Simulation summary

compound, space group, case, functional, remark, result, experimental value
Zr4N5, C2/m, -, r2SCAN, -, elastic shear modulus 96 GPa; E-modulus 241 GPa, -
GaAsO4, "P2/c, monoclinic", -, r2SCAN, -, bulk modulus B0 29 GPa, -
ZnSO4, "I-4, tetragonal", -, HSE06, -, total magnetic moment per atom 0.0 μ_B/atom, -
AlRuO3, "R32, rhombohedral", -, HSE06, -, Heyd–Scuseria–Ernzerhof (HSE06) bulk modulus B 268 GPa; shear modulus calculated with the HSE06 hybrid functional 147 GPa; Young's modulus E from the HSE06 hybrid functional 372 GPa, -
MgAgAs-type LuAuSn, -, -, r2SCAN, -, V/N 24 Å³ per atom, volume 23.58 Å³/atom (diffraction)
CaO2, "C2/c, monoclinic", "ion: H, by: interstitial, directions: 3", a learned potential (on structures that it relaxed and DFT didn't), -, MLFF-predicted migration energy Em for 3D diffusion of H_i 0.40 eV, -
Ni12GaTe20Cl3, "P-3m1, trigonal", "(0001) slab, spin polarisation off", r2SCAN+rVV10, -, work function Φ 6.1 eV, -
YCu3Al4O12, Im-3, (110) surface, r2SCAN, may be polar, surface energy γ 1.7 J/m2, -
Sc8Zr16AuC20SCl6, "P3m1, trigonal", -, r2SCAN, -, V/N 15 Å³ per atom, -
Na2CaGeO4, "Pmn21, orthorhombic", (010) slab, r2SCAN, -, surface energy γ 0.5 J/m2, -
Ca4Ta2O9, "P21/c, monoclinic", -, HSE06, -, computed bandgap 5.6 eV, -
Ba3CdSi2, "P21/c, monoclinic", -, HSE06, -, total magnetic moment per atom 0.0 μ_B/atom, -
Lu2OsAl3, "P63/mmc, hexagonal", (10-10) slab, r2SCAN, -, work function Φ 3.2 eV, -
K2Pt2Te, Fmmm, -, r2SCAN+rVV10, -, crystallographic density Dx 7.13 g/cc; ΔE vs. competing phases 375 meV atom⁻¹; cohesion energy 3.67 eV per atom; electronic DOS g(EF) 0.16 per eV per atom, -
Cu3Ni2TaO6, C2/m, -, r2SCAN+U, -, V/N 12 Å³ per atom, -
VNi, P4/mmm, -, OFR2, -, crystallographic density Dx 7.94 g/cc; electronic DOS g(EF) 0.89 per eV per atom, -
Mg2ZnTe3O12, "P-31m, trigonal", -, r2SCAN, -, bulk modulus B0 120 GPa, -
ZrZn2Al, "P4/mmm, tetragonal", (001) slab, r2SCAN, -, surface energy γ 1.7 J/m2, -
NaAlSiSe4, "I-4, tetragonal", (101) slab, r2SCAN, -, surface energy γ 0.4 J/m2, -
CuHgSiPS2, "C2221, orthorhombic", -, HSE06, -, V/N 20 Å³ per atom, -
ZnSeO3, Pnma, -, r2SCAN+rVV10, -, bulk modulus B0 105 GPa, -
CaRh3Te6, "P-31m, trigonal", neutral Ca vacancy (V_{Ca}), r2SCAN, -, change in total cell magnetization due to one vacancy 0.00 μB, -
Lu2Ge2O7, "C2/m, monoclinic", -, r2SCAN+U, -, V/N 14 Å³ per atom, Lu2Ge2O7 (P41212): volume 12.43 Å³/atom (diffraction)
Ga12O17, P63mc, -, r2SCAN, -, formation energy -2.0 eV per atom, -